First-principles data

When the (110) surface of TiMnCoGe in F-43m (4.1 Å film) is calculated with PBEsol, the maximum local spin moment is 2.041 μB.
When NbRu5Al4 in P4/mmm is calculated with r2SCAN, the average DOS within approximately ±0.2 eV of the Fermi level is 0.571 states/eV per atom.
We ran r2SCAN+D3(BJ)-ATM on Ge substituting for C in Zr8C3N4O in R-3m (1 in 6) and found that its average DOS within approximately ±0.4 eV of the Fermi level is 0.276 states/eV per atom.
We ran HSE06 on the (110) surface of CaV3O8 in C2/m (4.7 Å film) (remark: doubtful: it includes the strain energy of another functional's geometry) and found that its surface energy is 0.39 J m⁻².
We ran r2SCAN+D3(BJ) on a neutral Nb monovacancy in 2H-niobium(IV) selenide (24 atoms per supercell) and found that its average DOS within approximately ±0.4 eV of the Fermi level is 0.579 states/eV per atom.
When the CoCu3Al4(110) surface in P4/mmm (4.1 Å thick film) is calculated with HSE06, the average DOS within approximately ±0.2 eV of the Fermi level is 0.228 states/eV per atom and the maximum local spin moment is 1.655 μB.
We ran r2SCAN on InGa2AsSb2 in Cm and found that its cell volume per atom is 28.7 Å³ per atom.
When a neutral Sc monovacancy (13-fold site) in ordered Sc4.5Al1.5N in P-3m1 (28 atoms per supercell) is calculated with mBEEF, the average DOS within approximately ±0.4 eV of the Fermi level is 0.676 states/eV per atom.
When Ag7AuGe2Sb in Cm is calculated with PBEsol, the cell volume per atom is 17.6 Å³ per atom.
When Nb3W13 in Amm2 is calculated with PBEsol, the average DOS within approximately ±0.4 eV of the Fermi level is 0.428 states/eV per atom.
When a neutral Bi monovacancy in barium bismuth oxyborate in C2/m (42 atoms per supercell) is calculated with TASK, the total magnetic moment per cell is 1.001 μB and the maximum local spin moment is 0.373 μB.
When an Y-on-Bi substitution (site 3 of 3) in bismuth monotelluride in P-3m1 (1 of 18 replaced) is calculated with HSE06+D3(BJ), the calculated highest occupied to lowest unoccupied eigenvalue gap is 0.024 eV.
We ran vdW-DF-cx on a neutral Ag vacancy in HfAuAg in P4/nmm (24-atom cell, from the pure elements) (remark: doubtful: it includes the strain energy of another functional's geometry) and found that its E_form is 1.27 eV.
We ran DD-r2SCANH on a Rh-on-Cu substitution in β-CuCNS in P6_3mc (with 25% rhodium) and found that its calculated widest DOS gap near the Fermi level E_F is 0.988 eV, its calculated highest occupied to lowest unoccupied eigenvalue gap is 0.000 eV, its total magnetic moment per cell is 0.080 μB and its maximum local spin moment is 0.061 μB. Experiment gives undoped CuCNS (P63mc) a band gap of 3.6 eV.
When a Sb-on-S substitution (next to 3 Re) in TaRe3S4Te4 in R3m (1 of 16 replaced) is calculated with HSE06, the substitution energy is 1.84 eV.
When a neutral Al monovacancy (site 2 of 3) in Sr2AuAg3Al4 in P-4m2 (30-atom supercell, elemental reference states) is calculated with HSE06 (remark: doubtful: it includes the strain energy of another functional's geometry), the E_form is 1.06 eV.